MnFe₂Se₄ (I4̄2m, No. 121) was studied in r2SCAN, where its density equals 4.73 g/cm^3 and its cohesive energy E_c equals 3.73 eV atom⁻¹. strontium indium sulfide (R3̄m, No. 166) was studied in HSE06, where its computed min. direct gap equals 1.37 eV, its density equals 3.77 g/cm^3 and its energy relative to competing phases equals 106 meV atom⁻¹. Within r2SCAN, PtGaAl (Pnma, No. 62) is found to have a V/N of 15.7 Å3/atom. Within optB86b-vdW, GaSiS (R3̄m, No. 166) is found to have a V/N of 21.6 Å3/atom. Within r2SCAN, MgAgGa (Pnma, No. 62) is found to have a shear modulus G of 26.8 GPa and a Young modulus of 71 GPa. zirconium carbide (P6₃/mmc, No. 194) was studied in PBE, where its shear modulus G equals 133 GPa and its Young modulus equals 333 GPa. As measured, ZrC (Fm-3m) has a shear modulus of 163.5 GPa (isotropic average) and a Young's modulus of 407 GPa (single crystal). Within r2SCAN, BaPtAs (P-6m2) is found to have a shear modulus G of 31 GPa and a Young modulus of 81 GPa. Within r2SCAN, LaNiZn4Ge2 (P4/mmm) is found to have a heat of formation of -0.38 eV atom⁻¹. TiRuGe (P-62m) was studied in r2SCAN, where its bulk modulus B_0 equals 201 GPa. Within r2SCAN+rVV10, Ba₂CdAs₂ (Cmc2₁, No. 36) is found to have a density of 5.53 g/cm^3, an energy relative to competing phases of -60 meV atom⁻¹ and a cohesive energy E_c of 3.54 eV atom⁻¹. Within r2SCAN, Li₂Y₃CuGe₃ (Amm2, No. 38) is found to have a computed energy band gap of 0.00 eV. Within r2SCAN, the (111) surface of L12 Mg3In (Pm-3m) is found to have a surface energy per unit area of 0.55 J/m². Within r2SCAN, lithium perchlorate (F4̄3m, No. 216) is found to have a heat of formation of -0.61 eV atom⁻¹. Experiment gives LiClO4 (Pnma) a formation enthalpy of -381 kJ/mol, or -0.6581 eV/atom (298.15 K, evaluated thermochemical table). Within PBE, HoAu₄ (Pnma, No. 62) is found to have a bulk modulus B_0 of 113 GPa. Within r2SCAN, Bi₂InO₆ (P4₂/mnm, No. 136) is found to have a V/N of 14.0 Å3/atom. Within r2SCAN+U, NaUO₂Br₂ (Amm2, No. 38) is found to have a V/N of 25.6 Å3/atom.